DFT results

Task: estimate the MS-PBEl result for zirconium on the molybdenum site (Zr_{Mo}) (6-fold site) in Mo₅Si₃ (space group No. 15) (site fraction 1/20).
Answer: density of states within about 0.4 eV of the Fermi level 0.616 states/eV per atom

Task: estimate the BEEF-vdW result for the (001) surface of MnCoPt2Ni2 (space group P2/m) (19.0 Å film) (remark: doubtful: it includes the strain energy of another functional's geometry).
Answer: surface energy 1.3 J/m²

Task: estimate the PBEsol result for PtPdCu₂ (space group No. 225).
Answer: formation energy -0.1 eV per atom

Task: estimate the optB88-vdW result for copper on the gold site (Cu_{Au}) in Ti₆PtAu (space group No. 200) (site fraction 1/4) (remark: doubtful: it includes the strain energy of another functional's geometry).
Answer: substitution energy 1.2 eV

Q: What does HSE06 give for Zr₂RhPt₃Si₄ (space group No. 115)?
A: The density of states within about 0.4 eV of the Fermi level is 0.162 states/eV per atom.

Task: estimate the optPBE-vdW result for Hf2AgPdCu2 (space group I4/mmm).
Answer: formation energy -0.3 eV per atom

Q: What does HSE06+D3 give for PtSe2Br2 (space group C2/m)?
A: The volume is 25 Å³ per atom.

Task: estimate the HSE06 result for a neutral missing hafnium atom (v_{Hf}) (site 1 of 2) in ScHf₂TaC₄ (space group No. 10) (supercell size: 32 atoms).
Answer: density of states within about 0.4 eV of the Fermi level 0.209 states/eV per atom

Q: What does PBEsol+DMFT give for Ti₃Co₄Al (space group No. 123)?
A: The largest lasting moment of a d shell in the paramagnet is 0.402 μB and the largest instantaneous moment of a d shell is 1.609 μB.

Task: estimate the PBEsol result for GdLuTi₄Ir₄ (space group No. 65).
Answer: mean distance from Lu to its 16 nearest neighbours 3.303 Å

Q: What does HSE06 give for a Rb₃LuF₆(010) slab (space group No. 12) (film 6.6 angstroms in thickness)?
A: The mean distance to the nearest neighbour is 2.299 Å, the distance between the film's outermost nuclei is 5.087 Å and the shortest distance between two atoms is 2.096 Å.

Task: estimate the MACE-MPA-0 (machine-learned potential) result for a B2 VTc(110) slab (film 6.3 angstroms in thickness).
Answer: surface energy 2.8 J/m²

Q: What does PET-OMat-S (machine-learned potential) give for Ge6Si9Sb (space group P1) (middle pair) (remark: doubtful: the cell, or its vacuum, may be too small for this result)?
A: The interaction energy of the pair (negative for attraction) is 0.304 eV.

Q: What does HSE06 give for platinum on the rhodium site (Pt_{Rh}) in RhBO₃ (space group No. 167) (site fraction 1/8) (remark: doubtful: it includes the strain energy of another functional's geometry)?
A: The substitution energy is 2.8 eV.

Q: What does r2SCAN give for magnesium on the molybdenum site (Mg_{Mo}) (site 1 of 2) in beta′-MoO₃ (site fraction 1/8)?
A: The lattice constant a is 7.259 Å, the lattice constant b is 7.563 Å, the lattice constant c is 10.85 Å, the mean distance from the doped site to its 6 nearest neighbours is 2.026 Å and the change in volume per atom is 1.941 %.

In experiments on BiSCl (Pnma), the volume is 25.33 Å³/atom (diffraction).
Task: estimate the rev-vdW-DF2 result for demicheleite-(Cl) (BiSCl) (space group No. 62).
Answer: volume 26 Å³ per atom

Q: What does HSE06 give for a ThCrS₃(100) slab (space group No. 62) (film 3.5 angstroms in thickness) (remark: not the ground state; doubtful: it includes the strain energy of another functional's geometry)?
A: The surface energy is 0.3 J/m².

Task: estimate the PBEsol result for a neutral missing nitrogen atom (v_{N}) in ZrTiN₂ (space group No. 141) (32-atom host supercell, chemical potentials taken from the elemental phases).
Answer: formation energy 3.1 eV

Q: What does r2SCAN give for a neutral missing lead atom (v_{Pb}) (site 1 of 2) in SrPb₂Ti₃O₉ (space group No. 6) (30-atom host supercell, chemical potentials taken from the elemental phases)?
A: The formation energy is 4.5 eV.

Task: estimate the PBEsol result for Mg₃Te₂Se (space group No. 71).
Answer: transverse speed of sound in a polycrystal 2.747 km/s and elastic Debye temperature 314.4 K

Task: estimate the r2SCAN result for a Hf₂ZrNi(110) slab (space group No. 123) (film 6.7 angstroms in thickness).
Answer: surface energy 1.8 J/m²

Q: What does PBEsol give for TaNbN (space group No. 8)?
A: The formation energy is -1.1 eV per atom.

Q: What does LDA give for a CaZrO₃(010) slab (space group No. 63) (film 10.3 angstroms in thickness)?
A: The ionization energy is 3.6 eV.

Task: estimate the PBEsol+DMFT result for rhenium on the manganese site (Re_{Mn}) in L21 MnCo₂Ge (site fraction 1/8).
Answer: largest lasting moment of a d shell in the paramagnet 3.432 μB and largest instantaneous moment of a d shell 3.606 μB

Task: estimate the rev-vdW-DF2 result for Al4Si4Te3Se (space group Pm).
Answer: volume 26 Å³ per atom

Task: estimate the HSE06 result for substitutional selenium (Se_{Sn}) in diamond cubic Sn (site fraction 1/32) (remark: doubtful: it includes the strain energy of another functional's geometry).
Answer: substitution energy 0.8 eV

Q: What does r2SCAN give for Co₃Ag₂PdSb₆ (space group No. 148)?
A: The density is 8.744 g/cm³, the mean distance to the nearest neighbour is 2.599 Å, the lattice constant a is 6.990 Å, the lattice constant c is 16.55 Å, the mean distance from Pd to its 8 nearest neighbours is 2.808 Å and the mean distance from Ag to its 8 nearest neighbours is 2.845 Å.

Task: estimate the HSE06 result for a ZrAuAl₂(010) slab (space group No. 63) (film 15.3 angstroms in thickness).
Answer: theoretical band gap 0.0 eV

Q: What does N12 give for a FeSb₂O₆(100) slab (space group No. 136) (film 4.7 angstroms in thickness)?
A: The magnetic moment is 0.5 μB per atom.

Q: What does r2SCAN+rVV10 give for a Pb₅STe₄(010) slab (space group No. 12) (film 6.7 angstroms in thickness)?
A: The theoretical band gap is 0.2 eV.

Task: estimate the r2SCAN result for vanadium on the zirconium site (4-fold site) in Zr₅Ni₄Al (space group No. 83) (site fraction 1/15).
Answer: substitution energy 0.8 eV

Q: What does HISS+SOC give for Ba3CaMg2 (space group P4/mmm)?
A: The theoretical band gap is 0.0 eV.